Simulation summary

## 1T-TiS2 (space group P-3m1)
DFT (LDA) results
volume: 17.3 Å³/atom
expt.: volume = 18.96 Å³/atom (diffraction)

## monoclinic AgSnTe3Y (space group P2_1/m, No. 11), (010) facet, 8.5 Å film
r²SCAN+SOC results
remark: doubtful: it includes the strain energy of another functional's geometry
surface energy: 0.33 J/m2

## zinc silicate phase II, Ru-for-Zn substitution (RuZn), 1 in 16
hybrid DFT (HSE06) results
remark: doubtful: two programs disagree under PBEsol
largest spin moment on one atom: 1.385 μB

## LuSbO4 (space group P4/nbm)
WC results
calculated band gap: 1.63 eV

## monoclinic AlGaPSb (space group Pm, No. 6)
DFT (LDA) results
calculated gap between filled and empty levels: 0.023 eV

## PdAg5 (space group Cmmm)
PET-OMat-S (machine-learned potential) results
volume: 17.3 Å³/atom

## orthorhombic Hf3Ru4Zr (space group Pmmm, No. 47)
rev-vdW-DF2 results
density of states within about 0.4 eV of the Fermi level: 0.322 states/eV per atom

## Hf3AlCN (space group P-3m1), neutral Hf vacancy (next to 6 N), 48-atom cell, from the pure elements
MACE-MPA-0 (machine-learned potential) results
formation energy: 3.00 eV

## tetragonal Al2As3B (space group I-4m2, No. 119), (100) facet, 3.8 Å film
N12-SX results
calculated band gap: 1.87 eV

## trigonal Be2MgN2 (space group P-3m1, No. 164), (10-11) facet, 9.1 Å film
hybrid DFT (HSE06) results
surface energy: 1.17 J/m2

## cubic AgInScY (space group F-43m, No. 216), neutral Ag-on-In antisite (AgIn), 32-atom cell, from the pure elements
vdW-DF3-opt1 results
remark: doubtful: it includes the strain energy of another functional's geometry
formation energy: 0.61 eV

## SnTaNbO6 (space group Cm), (010) surface, 5.8 Å film
mBEEF results
remark: doubtful: it includes the strain energy of another functional's geometry
surface energy: 0.46 J/m2

## monoclinic Al3CuHfNiPdZr2 (space group Pm, No. 6)
BEEF-vdW results
density of states within about 0.4 eV of the Fermi level: 0.646 states/eV per atom
energy of mixing from Zr3PdNiCuAl3 and Hf3PdNiCuAl3 in the P-6 structure: -0.655 meV/atom

## trigonal HfS2TaTe2 (space group P3m1, No. 156)
r²SCAN+D3(BJ) results
formation energy: -1.07 eV/atom

## Ge2S3Se, sheet
DFT (PBEsol) results
work function: 5.76 eV

## trigonal Cd2MgSTe2 (space group P3m1, No. 156), (11-20) facet, 4.4 Å film
hybrid DFT (HSE06) results
calculated band gap: 3.17 eV